First-principles data

GW (G₀W₀@PBE) predicts that SnSi3 (P-4m2) (+1.5% uniaxial strain along [110]) has a computed E_gap of 0.58 eV.
GGA-PBEsol gives Be2Zn3S4Se (R3m) an electron band mass of 0.22 m0.
HSE06@PBE gives LuSbO3 (R-3) a computed smallest valence-to-conduction band gap at the same k-point of 4.552 eV.
Experimentally, RbI (Fm-3m) has a highest zone-centre phonon of 76 cm⁻¹ (film, far-infrared transmission). DFT-LDA predicts that RbI (Pm-3m) (on the lattice of KI) (remark: without LO-TO splitting) has a highest-frequency Γ mode without LO–TO splitting of 93 1/cm.